First-principles data

At the hybrid DFT (HSE06) level, AlTlS$_{2}$ (I$\bar{4}$m2) (using the KAlS$_{2}$ cell parameters) shows a calculated band gap E$_{g}$ of 2.25 eV.
At the AM05 level, YBaS$_{2}$F (P4/mmm) shows a calculated band gap E$_{g}$ of 1.78 eV.
According to r²SCAN+rVV10, PtCo$_{2}$Ti (P4/mmm) (remark: doubtful) has a calculated band gap E$_{g}$ of 0.00 eV.
At the rMS-RPBEl level, IrC (P6$_{3}$/mmc) (using the IrB cell parameters) shows a calculated band gap E$_{g}$ of 0.00 eV.
At the hybrid DFT (HSE06) level, WCa$_{2}$S$_{5}$ (C2) shows a calculated band gap E$_{g}$ of 1.65 eV.
At the r²SCAN+D3(BJ) level, GaS (R$\bar{3}$m) shows a calculated band gap E$_{g}$ of 1.98 eV. As measured, GaS (3-layer polytype, R-3m) has a band gap of 2.55 eV (film, room-temperature photoluminescence).
At the evGW@r²SCAN level, CaSbO$_{2}$Cl (P2$_{1}$/m) shows a calculated band gap E$_{g}$ of 5.63 eV.
According to r²SCAN+rVV10, AlCo$_{2}$Mn (Fm$\bar{3}$m) (under biaxial strain of +0.8% in the (001) plane) has a calculated band gap E$_{g}$ of 0.00 eV.
At the DFT (r2SCAN) level, half-Heusler SnPdHf (at p = 1 GPa) shows a calculated band gap E$_{g}$ of 0.50 eV.
At the N12 level, NiVEuAs$_{2}$ (I$\bar{4}$m2) shows a calculated band gap E$_{g}$ of 0.00 eV.
According to hybrid DFT (HSE06), Al$_{4}$Zn$_{2}$Pr$_{2}$SiGe (Amm2) has a calculated band gap E$_{g}$ of 0.00 eV.
At the DD-PBE0 level, RbC (P$\bar{6}$2m) (using the CsC cell parameters) shows a calculated band gap E$_{g}$ of 6.49 eV.